With r2SCAN, we obtain for orthorhombic Sn3ZrO8 (Pmmm, no. 47) a ΔH_f of -2.31 eV per atom. With r2SCAN, we obtain for tetragonal CuNiCaP2 (P4/nmm, no. 129) a ΔH_f of -0.81 eV per atom. With PBEsol, we obtain for NbBe2C2 (P-3m1) a ΔH_f of -0.35 eV per atom. With r²SCAN+rVV10, we obtain for rhombohedral Ag3PSe4 (R3, no. 146) (spin polarization neglected) a ΔH_f of -0.08 eV per atom. Calculations on tetragonal Re3Nb2Ta2 (I4/mmm, no. 139) with PBEsol yield a ΔH_f of -0.31 eV per atom. With HSE06, we obtain for cubic ZrCu4Se4 (P-43m, no. 215) a ΔH_f of -0.68 eV per atom. Calculations on hexagonal Ga2Fe6B (P-62m, no. 189) with r2SCAN yield a ΔH_f of -0.14 eV per atom. Calculations on rhombohedral InScTeSe (R3m, no. 160) with r2SCAN yield a ΔH_f of -1.16 eV per atom. Calculations on tetragonal TiPb2GeO6 (P4mm, no. 99) with HSE06 yield a ΔH_f of -1.85 eV per atom. Calculations on monoclinic VSbO5 (P21/c, no. 14) with r2SCAN yield a ΔH_f of -1.92 eV per atom. Calculations on hexagonal CuYSi (P63/mmc, no. 194) with r2SCAN yield a ΔH_f of -0.74 eV per atom. With r2SCAN, we obtain for trigonal Hf2ScN3 (P-3m1, no. 164) a ΔH_f of -2.06 eV per atom. With r2SCAN, we obtain for monoclinic lead tellurate (P21/c, no. 14) a ΔH_f of -1.15 eV per atom. With r2SCAN, we obtain for monoclinic ordered K0.25Na0.75BaMgGaSe4 (C2, no. 5) a ΔH_f of -1.47 eV per atom. Calculations on trigonal PdNb2Te6 (P-31m, no. 162) with r²SCAN+rVV10 yield a ΔH_f of -0.34 eV per atom. With r²SCAN+rVV10, we obtain for trigonal GeSiB23As23 (P3m1, no. 156) a ΔH_f of -0.08 eV per atom. Calculations on cubic Zn3Ag (Pm-3m, no. 221) with r2SCAN yield a ΔH_f of 0.01 eV per atom. As measured, Zn3Ag (P63/mmc) has a formation enthalpy of -21.8 kJ/mol (298 K). With r²SCAN+rVV10, we obtain for monoclinic ScCsO2 (P21/c, no. 14) a ΔH_f of -2.91 eV per atom. Calculations on orthorhombic BiAc2O2 (Cmcm, no. 63) with r²SCAN+rVV10 yield a ΔH_f of -2.92 eV per atom. Calculations on rhombohedral Nb3Ti3Fe2Ba7KO24 (R3m, no. 160) with r²SCAN+U yield a ΔH_f of -3.10 eV per atom. With r²SCAN+rVV10, we obtain for orthorhombic SiO4Se (Pnma, no. 62) a ΔH_f of -1.82 eV per atom. With PBEsol, we obtain for trigonal Mg12Sc2N3 (P-3m1, no. 164) a ΔH_f of -0.58 eV per atom. With r²SCANh, we obtain for orthorhombic Al6Ga2P6S3 (Cmc21, no. 36) a ΔH_f of -0.84 eV per atom. Calculations on cubic strontium titanate with r2SCAN yield a ΔH_f of -3.47 eV per atom. As measured, it has a formation enthalpy of -1671 kJ/mol (298 K, Kubaschewski's thermochemical tables).